DFT results

Formula, Symmetry, observed, Theory, Remark, Result
triclinic LiNb₂O₅, P1, -, DFT-HSE06, -, calculated direct gap Eg^dir 1.88 eV; calculated density 4.93 g/cm3; formation energy ΔEcp relative to the most competing phases 51 meV per atom
Tm3Au3Sb4, I-43d, -, DFT-HSE06, 4f levels left out, calculated direct gap Eg^dir 1.16 eV
triclinic KNd(SO₄)₂, P1̄, -, DFT-HSE06, 4f levels left out, calculated direct gap Eg^dir 7.62 eV
tetragonal Zr₂TiO₆, P4₂/mnm, -, DFT-HSE06, -, calculated direct gap Eg^dir 4.32 eV; calculated fundamental gap including spin–orbit effects 4.24 eV; calculated density 5.06 g/cm3; formation energy ΔEcp relative to the most competing phases 65 meV per atom
rhombohedral ZnGa₄As₄S, R3m, -, DFT-HSE06, -, calculated direct gap Eg^dir 1.50 eV
cubic KTaO₃, -, "smallest direct gap = 4.35 eV (single crystal, spectroscopic ellipsometry)", DFT-HSE06, -, calculated direct gap Eg^dir 4.23 eV
Ca3Mo2O7, Cc, -, r2SCAN+U+rVV10, -, calculated direct gap Eg^dir 1.48 eV; calculated fundamental gap including spin–orbit effects 1.45 eV
Mg3Nb6O11, P-3m1, -, r2SCAN+U, -, calculated direct gap Eg^dir 1.00 eV
triclinic Y₂V₂O₇, P1̄, -, r2SCAN+U, -, calculated direct gap Eg^dir 0.83 eV
brownmillerite-type Sr₂In₂O₅, -, -, DFT-HSE06, -, calculated direct gap Eg^dir 2.31 eV
monoclinic Bi₃InS₆, P2₁/m, -, r2SCAN+rVV10, -, calculated direct gap Eg^dir 1.46 eV
Sr2SbH, P4/mmm, -, DFT-HSE06, -, calculated direct gap Eg^dir 0.87 eV
clinopyroxene CaFeSi₂O₆, -, -, r2SCAN+U, -, calculated direct gap Eg^dir 3.16 eV
tetragonal PbB₂Se₄, I422, -, DFT-HSE06, -, calculated direct gap Eg^dir 2.66 eV; calculated density 5.79 g/cm3; formation energy ΔEcp relative to the most competing phases 36 meV per atom
trigonal Ge₅Te₆, P3̄1c, -, DFT-HSE06, -, calculated direct gap Eg^dir 0.85 eV
rhombohedral Lu₂CI₂, R3̄m, -, HSE06+D3, -, calculated direct gap Eg^dir 1.68 eV; calculated density 8.45 g/cm3
Mg4HgS5, R-3m, -, DFT-HSE06, -, calculated direct gap Eg^dir 2.28 eV
K2CN2, C2/m, -, DFT-HSE06, -, calculated direct gap Eg^dir 4.74 eV
tetragonal Gd₂ReO₅, P4/n, -, DFT-HSE06, -, calculated direct gap Eg^dir 2.05 eV
Cs2Ti5O11, C2/m, -, r2SCANh, -, calculated direct gap Eg^dir 4.43 eV; calculated fundamental gap including spin–orbit effects 4.39 eV; calculated density 4.03 g/cm3; formation energy ΔEcp relative to the most competing phases 0 meV per atom
monoclinic Be₂Si₂Sb₃P, C2, -, DFT-HSE06, -, calculated direct gap Eg^dir 1.29 eV
cubic Dy₂V₂O₇, Fd3̄m, -, DFT-HSE06, 4f levels left out, calculated direct gap Eg^dir 2.26 eV
LuBiTe3, R3m, -, DFT-HSE06, -, calculated direct gap Eg^dir 1.42 eV
CaSeO4, I41/a, -, DFT-HSE06, -, calculated direct gap Eg^dir 5.86 eV